Formula; Space group; System; Functional; Remark; Result; observed
BaSnBi2; -; (001) film, about 9 Å thick (on the ordered crystal's own axes), with As for the outermost Bi; rMS-RPBEl; doubtful: the cells may differ in a second way, such as a distortion that only some of them made, so their differences needn't come from the stated change; density of states within about 0.2 eV of the Fermi energy 0.568 states/eV per atom; -
HfPtSe2Te2; Cm, monoclinic; -; rVV10; -; enthalpy of formation -0.65 eV atom⁻¹; -
Cs2NbBr2I4; C2/m, monoclinic; (110) facet, film 13.6 angstroms in thickness; r2SCAN; -; density of states within about 0.2 eV of the Fermi energy 1.101 states/eV per atom; -
Hf5Rh4Zn; P4/mmm, tetragonal; -; HSE06; -; density of states within about 0.2 eV of the Fermi energy 0.540 states/eV per atom; -
V3Ag2; I4/mmm, tetragonal; vanadium-site Ti (8-fold site), on 1 of 15 sublattice sites; r2SCAN+rVV10; -; density of states within about 0.4 eV of the Fermi energy 0.795 states/eV per atom; -
Si5C; P-4m2, tetragonal; neutral Si vacancy (site 3 of 6), C-rich environment, 48 atoms per supercell; PBEsol; doubtful; formation enthalpy 1.96 eV; -
YSc2Pt9; P4/mmm; neutral Sc vacancy, 24-atom cell, from the pure elements; r2SCAN+D3(BJ)+SOC; doubtful: it includes the strain energy of another functional's geometry; formation enthalpy 5.99 eV; -
Cs2PdI2Br4; I4/mmm, tetragonal; -; r2SCAN; -; "a-axis length 8.573 angstrom; lattice parameter c 9.029 angstrom"; a = 8.49, c = 9.085 Å (diffraction)
Cs2UI5Br; I4mm, tetragonal; -; r2SCAN; -; "highest spin moment of any atom 2.129 μB; mixing enthalpy with respect to Fm-3m Cs2UBr6 and Fm-3m Cs2UI6 -18.10 meV atom⁻¹"; -
BaCrO4; Cmcm, orthorhombic; -; HSE06; -; calculated electronic band gap 4.15 eV; BaCrO4 (Pnma): band gap 2.6 eV
ZnPS3; R-3, rhombohedral; ultrathin sheet, N = 4 layers; rev-vdW-DF2; -; calculated electronic band gap 2.06 eV; bulk ZnPS3 (C2/m): optical gap 3.4 eV
CuAu-ordered CuInS2; P-4m2, tetragonal; In-site Cr, on 1 of 8 sublattice sites; r2SCAN; -; "total spin moment per cell 3 μB; highest spin moment of any atom 3.101 μB"; -
Gd3InO6; Cmc21; Hg substituting for In, 1 in 4; PET-OMat-S (machine-learned potential); -; substitution energy E_sub 2.85 eV; -
AlB4N5; Imm2, orthorhombic; neutral Al-on-B antisite (site 2 of 2), 50-atom cell, μ_i = μ_i(pure element); r2SCAN+rVV10; doubtful: the cell isn't fully relaxed; formation enthalpy 1.07 eV; -
Rh2PdSi2; P4/mbm, tetragonal; -; LDA; -; density of states within about 0.4 eV of the Fermi energy 0.376 states/eV per atom; -
Au4In; I4/m, tetragonal; (100) facet, film 6.6 angstroms in thickness; PBEsol; -; workfunction 4.77 eV; -
Ti3Mo2Pt; P4/mmm, tetragonal; (110) facet, film 6.7 angstroms in thickness; BEEF-vdW; -; density of states within about 0.2 eV of the Fermi energy 1.286 states/eV per atom; -
h-GaTe; -; Te-site Fe, on 1 of 16 sublattice sites; LDA; doubtful: it includes the strain energy of another functional's geometry; substitution energy E_sub 4.27 eV; -
NbNi2Al5; I4/mmm, tetragonal; (100) facet, film 7.9 angstroms in thickness; r2SCAN+rVV10; -; density of states within about 0.2 eV of the Fermi energy 0.334 states/eV per atom; -
MgV2P2O10; C2/m, monoclinic; vanadium-site Cr, on 1 of 6 sublattice sites; HSE06; -; substitution energy E_sub 2.77 eV; -
Ta2VO6; C2/m; -; HSE06; -; "a-axis length 9.881 angstrom; lattice parameter b 3.744 angstrom; lattice parameter c 6.824 angstrom"; -
HfPt2S6; R-3, rhombohedral; ultrathin sheet, N = 3 layers; LDA; -; electron affinity (EA) 4.97 eV; -
MgSc2Ir; Fm-3m, cubic; (110) facet, film 11.7 angstroms in thickness; BLYP; -; workfunction 3.05 eV; -
NiRe2O8; P-3m1, trigonal; neutral Ni-on-Re antisite, 33-atom cell, μ_i = μ_i(pure element); rVV10; -; formation enthalpy 8.94 eV; -
Zn2SnO4; Cmmm; -; LDA; -; volume per atom 11.5 Å³/atom; -
In2Al5P2As5; Cm, monoclinic; -; HSE03; -; "calculated largest gap near E_F 1.535 eV; calculated ε(lowest unoccupied) − ε(highest occupied) 1.535 eV"; -
C; Fd-3m, cubic; -; WC; -; "calculated largest gap near E_F 4.051 eV; calculated ε(lowest unoccupied) − ε(highest occupied) 4.051 eV"; band gap 5.5 eV (diamond)
ZrTiMoCu; F-43m; -; HSE06; -; density of states within about 0.4 eV of the Fermi energy 0.610 states/eV per atom; -
ordered BaHf0.5Zr0.5S3; P4mm, tetragonal; -; PBEsol; -; "a-axis length 7.023 angstrom; lattice parameter c 4.966 angstrom; crystal density 4.995 g cm⁻³; mean nearest-neighbour distance 2.678 angstrom; avg. distance from Zr to its 6 NNs 2.488 angstrom"; -
β-V2O5; P2_1/m, monoclinic; -; MS1; -; hole effective mass (harmonic mean over directions) 2.881 m_e; -
AgCd2GaS4; I-42m, tetragonal; (100) facet, film 5.7 angstroms in thickness; HSE06; -; "mean nearest-neighbour distance 2.318 angstrom; slab thickness between the outermost nuclei 5.891 angstrom; shortest interatomic distance d_min 2.203 angstrom"; -
BaMg2Si2; I4/mmm; (100) surface, 6.9 Å film; HSEsol; doubtful: it includes the strain energy of another functional's geometry; γ_surf 1.06 J/m²; -